Task: estimate the r²SCAN+rVV10 result for BaBiS2F in P4/nmm.
Answer: volume 24.4 Å³/atom

Task: estimate the r²SCAN+U result for Mg6CoO8 in Fm-3m.
Answer: volume 9.7 Å³/atom

Task: estimate the r2SCAN result for U₂TiC₂ in Pm, monoclinic.
Answer: volume 13.9 Å³/atom

Task: estimate the r2SCAN result for Hf₄FeSi in P4/mcc, tetragonal.
Answer: volume 18.4 Å³/atom

Q: What does r2SCAN give for W7Ge3 in P4/mmm (no spin)?
A: The volume is 15.4 Å³/atom.

Task: estimate the r²SCAN+U result for Mn₃TeO₆ in R3, rhombohedral.
Answer: volume 11.7 Å³/atom
Measurements on Mn3TeO6 (R-3) find a volume of 12.11 Å³/atom (293 K, diffraction).

Q: What does r²SCAN+rVV10 give for Ni₂TeS₂ in P1, triclinic?
A: The volume is 18.1 Å³/atom.

Task: estimate the r2SCAN result for Be₂GeON₂ in Cc, monoclinic.
Answer: volume 8.5 Å³/atom